Calculated properties

Task: estimate the r2SCAN result for Ba1 O5 Ru1 Sn1 in Pmma, orthorhombic.
Answer: density ρ 6.97 g cm⁻³, formation energy with respect to competing phases 130 meV atom⁻¹ and crystal binding energy relative to isolated atoms 5.08 eV/atom

Task: estimate the HSE06 result for Mg3B6C8 in C2/c.
Answer: computed bandgap 1.57 eV

Task: estimate the r2SCAN result for N1 Y3 in P3m1, trigonal.
Answer: formation energy from the elements -0.96 eV/atom

Q: What does r2SCAN+rVV10 give for As2 Mn5 Pt1 in Amm2, orthorhombic?
A: The volume per atom is 15.6 Å³/atom.

Task: estimate the r2SCAN+U result for Ge1 Mn1 O5 Sr1 in P-3m1, trigonal.
Answer: volume per atom 14.2 Å³/atom

Q: What does PBEsol give for Mg1 Ni3 Pd4 in P4/mmm, tetragonal?
A: The volume per atom is 13.2 Å³/atom.

Q: What does r2SCANh give for Ba1 Ca2 Fe1 La1 Mn1 Nb2 O12 in Cc, monoclinic?
A: The maximum on-site magnetic moment is 4.08 μ_B, the net magnetization is 0.00 T and the energy of the lowest non-ferromagnetic order relative to the ferromagnetic state is -117 meV per magnetic atom.

Q: What does r2SCAN give for Ce1 Os2 in Fd-3m, cubic?
A: The modulus of elasticity is 69 GPa.

Task: estimate the PBEsol+DMFT at 600 K with a fixed double counting result for Cr1 Nb4 S16 Ta18 W1 in Pm, monoclinic (double counting: fixed, bands: pbesol, kelvin: 600).
Answer: spectral weight on magnetic ions normalised to the total at the poorer edge of the DMFT energy gap, assigned 0 if there is no gap or a broad band sets it 0.00 %

Task: estimate the r2SCAN result for Ca2 In1 in R-3m, rhombohedral (spin-paired calculation).
Answer: formation energy from the elements -0.41 eV/atom

Q: What does r2SCAN give for As1 Cd3 I3 in R3m, rhombohedral?
A: The volume per atom is 37.1 Å³/atom.

Q: What does r2SCAN give for C1 Ca1 Ti1 in P-3, trigonal (remark: the magnetic order is undecided)?
A: The maximum on-site magnetic moment is 0.06 μ_B, the net magnetization is 0.01 T and the spin polarization ratio at the Fermi energy (absolute value) is 8 %.

Task: estimate the r2SCAN+U result for Fe1 In1 Ni1 O4 in R3m, rhombohedral.
Answer: computed bandgap 2.02 eV

Experiment gives LiCl (Fm-3m) a band gap of 9.4 eV. Experiment gives LiCl (rock-salt, Fm-3m) a density of 2.07 g/cm³.
Q: What does PBE0 give for LiCl in P42/mnm?
A: The computed lowest direct bandgap is 8.03 eV and the density ρ is 1.64 g cm⁻³.

Q: What does r2SCAN give for GeF2 (germanium difluoride) in P2_12_12_1, orthorhombic?
A: The magnetization M is 0.00 Bohr magnetons per atom.

Q: What does r2SCAN give for Ag1 Mo1 Si2 in P4/nmm, tetragonal?
A: The magnetization M is 0.00 Bohr magnetons per atom.